Simulation summary

## rhombohedral Au2GeSb in R-3m
r2SCAN results
ΔHf: 0.07 eV per atom

## Sn4BN3 in Pm-3m
r2SCAN results
calculated band gap Eg: 0.00 eV

## monoclinic zinc metavanadate (ZnV2O6) in C2
PBEsol results
remark: doubtful: a label or description may not fit the structure that was computed
calculated band gap Eg: 2.55 eV
measured: ZnV2O6 (C2/m): band gap = 2.09 eV (powder, diffuse reflectance)

## orthorhombic Cu2CdSiSe4 in Pmn21, +3% uniaxial strain along [010]
LDA results
calculated minimum direct band gap: 0.248 eV

## TaMoAs2 in Imm2
rSCAN results
ΔHf: -0.45 eV per atom

## cubic Zn2FeH6 in Fm-3m
r2SCAN results
ΔHf: 0.12 eV per atom

## monoclinic dimagnesium tricarbide (Mg2C3) in C2/m
CAM-B3LYP results
calculated band gap Eg: 4.94 eV

## tetragonal Mg2SnSiN4 in I-42m, at 10 GPa
PBEsol+D3(BJ) results
calculated minimum direct band gap: 2.287 eV

## tetragonal Hf4PdCu in P4/mmm
LAK results
density of states N(E) averaged over approximately EF ± 0.2 eV: 0.706 states/eV per atom

## monoclinic Cu2HgSiS4 in Pc
vdW-DF-cx results
atomic volume: 19.4 Å³ per atom

## monoclinic Pb4SnTe5 in C2/m
PBEsol results
remark: doubtful
hole effective mass mh* harmonically averaged over directions: 0.089 m_0

## tetragonal zinc germanium dinitride (ZnGeN2) in I-42d
PET-OMat-S+D3(BJ) (machine-learned potential) results
atomic volume: 11.5 Å³ per atom
measured: ZnGeN2 (Pna21): volume = 11.40 Å³/atom (diffraction)

## orthorhombic NbIr5 in Cmmm
PBEsol results
Debye temperature derived from elastic moduli: 444.7 K

## monoclinic Cu2SiS3 in Cc
PBEsol results
calculated minimum direct band gap: 1.187 eV
measured: band gap = 2.56 eV (powder)

## Na2YSbTe4 in P2/m
r2SCAN+D3(BJ)-ATM results
remark: doubtful
effective mass of electrons: 0.21 m_0

## orthorhombic Ba2CuS3 in Immm
SevenNet-l3i5 (machine-learned potential) results
remark: without LO-TO splitting
highest-frequency Γ mode without LO–TO splitting: 247 cm-1

## rhombohedral RbScC2S6 in R-3
PBEsol results
bulk modulus B: 26 GPa

## cubic Ir4Sn7Pb in P-43m
r2SCAN results
highest Γ-point phonon frequency of the simulation cell: 180.1 cm-1
alloy formation enthalpy from the Fm-3m parent compounds IrSn2 and IrPb2: 7.484 meV/atom

## MgScIrSn in F-43m
r2SCAN results
lattice parameter along the a axis: 6.566 Å
mass density: 8.922 g/cm^3
mean nearest-neighbour distance: 2.843 Å

## cubic MgZrRu4 in F-43m, +3% biaxial strain in the (001) plane
HSE06 results
remark: without LO-TO splitting
highest-frequency Γ mode without LO–TO splitting: 298 cm-1

## monoclinic HfTaTi4 in C2/m
HSE12s results
atomic volume: 18.2 Å³ per atom

## orthorhombic ZrRhPdCu in Pmmm
r2SCAN+D3(BJ)-ATM results
density of states N(E) averaged over approximately EF ± 0.2 eV: 0.206 states/eV per atom
average band velocity magnitude at EF: 4.019 10⁵ m/s

## orthorhombic BaSrZn4In2Ga2 in Amm2, on the lattice of BaSrMg4In2Ga2
PBEsol results
lowest ω_opt(Γ) (< 0 if imaginary): 14.86 cm-1

## orthorhombic Cs2TlCl3 in Immm
PBEsol results
atomic volume: 37.6 Å³ per atom

## tetragonal KMg4SbBi2 in P4/mmm, +1.6% uniaxial strain along [001]
TM results
atomic volume: 30.5 Å³ per atom

## trigonal BaRhPO6 in P312
SevenNet-0+D3(BJ) (machine-learned potential) results
bulk modulus B: 103 GPa

## Sc2TiN3 in I4/mmm
HSE06 results
C33: 478.9 GPa
C44: 196.0 GPa
Poisson's ratio νH in the Hill approximation: 0.194
polycrystalline longitudinal sound velocity: 10.15 km/s
shear sound speed (polycrystalline): 6.256 km/s
Debye temperature derived from elastic moduli: 937.1 K

## NaAgHgGeSSe3 in P1, -1% biaxial strain in the (010) plane
DSH+SOC results
calculated minimum direct band gap: 1.607 eV

## tetragonal ZrTiCl4F2 in I4/mmm
LDA results
density of states N(E) averaged over approximately EF ± 0.4 eV: 0.538 states/eV per atom
spin polarisation near the Fermi level: 53.98 %
maximum local spin moment: 1.078 μ_B

## TaN in P-62m, at 8 GPa
PBEsol results
remark: without LO-TO splitting
highest-frequency Γ mode without LO–TO splitting: 734 cm-1

## Cs2HgBr in Cmcm
HSEsol results
calculated band gap Eg: 0.00 eV

## tetragonal CaCd4Zn2 in I4/mmm
r2SCAN results
electrical resistivity at 300 K: 16.9 μΩ·cm